First-principles data

## 1T-S2Ti
rev-vdW-DF2 results
volume per atom: 18.6 Å³/atom
experiment: volume 18.96 Å³/atom (diffraction)

## Cl4MnSr in P2/m, parallel spin alignment
LDA results
net magnetization: 0.83 μB/atom